{"formula": "LiGaNb2O4", "sg": "P6_3/mmc", "xc": "hybrid DFT (HSE06)", "calculated band gap [eV]": 0.0}
{"formula": "Zr3Ir2C2", "sg": "R-3m", "xc": "DFT (r2SCAN)", "density [g/cm³]": 10.76, "energy above competing phases [meV/atom]": 366, "cohesive energy [eV/atom]": 7.23, "states at Fermi level [per eV per atom]": 0.55}
{"formula": "Sc3ZrP4", "sg": "P6_3/mmc", "case": "(11-216) surface", "xc": "RPBE", "adsorption energy of O by RPBE [eV]": -0.82}
{"formula": "Sc2BC2", "sg": "I4/mmm", "case": "(110) surface", "xc": "the study of adsorption in HSE06 (starting from r²SCAN's structures)", "adsorption energy of H by HSE06 [eV]": -0.69, "adsorption energy of CO by HSE06 [eV]": -1.32, "adsorption energy of H less that of CO by HSE06 [eV]": 0.64}
{"formula": "Rb3Ca2Cl7", "sg": "I4/mmm", "xc": "r²SCAN+rVV10", "volume [Å³/atom]": 32}
{"formula": "AgZn2GaSe4", "sg": "I-42m", "xc": "DFT (r2SCAN)", "density [g/cm³]": 5.45, "energy above competing phases [meV/atom]": 9, "cohesive energy [eV/atom]": 3.03}
{"formula": "Ti2VSnC2Sb", "sg": "P3m1", "xc": "DFT (r2SCAN)", "net magnetic moment [μB/atom]": 0.0}
{"formula": "Be3N2", "sg": "Ia-3", "xc": "r²SCAN+rVV10", "net magnetic moment [μB/atom]": 0.0}
{"formula": "Ti2PSe2", "sg": "P6_3mc", "case": "(0001) surface", "xc": "DFT (r2SCAN)", "surface energy [J/m2]": 0.1}
{"formula": "LaOI", "sg": "I4/mmm", "xc": "DFT (r2SCAN)", "calculated band gap [eV]": 3.9, "measured": "LaOI (P4/nmm): band gap = 4.82 eV (powder, diffuse reflectance)"}
{"formula": "Ni2RhAu2Zn3Al", "sg": "I4mm", "xc": "DFT (r2SCAN)", "bulk modulus [GPa]": 166}
{"formula": "CaCdGe2N4", "sg": "I-4", "xc": "r²SCAN+rVV10", "shear modulus [GPa]": 57, "Young's modulus [GPa]": 151}
{"formula": "Li4Ho3ScTe8", "sg": "R-3m", "xc": "r²SCAN+rVV10", "bulk modulus [GPa]": 39}
{"formula": "ErNiAl4Ge2", "sg": "R-3m", "xc": "DFT-LDA", "remark": "4f moments left out", "net magnetic moment [μB/atom]": 0.0}
{"formula": "RuIrSb2Te2", "sg": "P2_1", "xc": "DFT (r2SCAN)", "bulk modulus [GPa]": 124}
{"formula": "Mg4Mo6O15", "sg": "Fmm2", "xc": "DFT (r2SCAN)", "formation energy [eV/atom]": -2.3}